DFT results

1. Li$_{2}$MgZnSb$_{2}$ (lithium magnesium zinc antimonide) in P$\bar{4}$m2: GGA-PBEsol Debye temperature (elastic) 294.4 K
2. Y$_{2}$InCu$_{3}$O$_{6}$ (yttrium indium copper oxide) in C2/m: r²SCAN shortest center-to-vertex distance in the O coordination polyhedron 1.813 Å, longest O–neighbour distance in the first coordination sphere 1.814 Å
3. Hf$_{2}$NiAl$_{3}$ intermetallic in R$\bar{3}$m: OFR2 density of states within about 0.2 eV of the Fermi energy 0.811 states/eV per atom
4. silver aluminum selenide in P3m1: rev-vdW-DF2 atomic volume 21.5 A^3/atom [experiment: AgAlSe2 (I-42d): volume = 23.83 Å³/atom (diffraction)]
5. MgHgO$_{2}$ (magnesium mercury oxide) in R$\bar{3}$m: RPA@r2SCAN formation enthalpy -1.70 eV per atom
6. BaGa$_{2}$In$_{2}$SrZn$_{4}$ in Amm2, on the lattice of BaSrMg4In2Ga2: r²SCAN (remark: without LO-TO splitting) top zone-centre optical mode 158 cm⁻¹
7. ScAuAg in I4mm: HISS theoretical band gap 0.00 eV
8. In$_{2}$GaAlP$_{4}$ (indium gallium aluminum phosphide) in Cm: HSE volumetric mass density 4.079 g/cm³, average nearest-neighbor distance 2.413 Å, a-axis lattice constant 13.30 Å, lattice parameter b 4.012 Å, cell length c 6.972 Å, β angle of the conventional unit cell 99.87 degrees
9. MgPb$_{3}$Se$_{2}$Te$_{2}$ in R3m: r²SCAN (remark: without LO-TO splitting) top zone-centre optical mode 212 cm⁻¹
10. Sn3TeSe5 in R3, -1.5% biaxial strain in the (0001) plane: LDA (VWN) theoretical lowest direct bandgap 0.454 eV
11. LaNNi$_{2}$P in Cmcm: HSE atomic volume 13.6 A^3/atom
12. Ta$_{3}$Ru intermetallic in P4/mmm: PET-OMAD-S (machine-learned potential) Voigt–Reuss–Hill shear modulus 77.02 GPa, Hill-averaged Young's modulus 206.5 GPa, C11 308.9 GPa, C12 195.8 GPa, C13 152.0 GPa, C33 326.2 GPa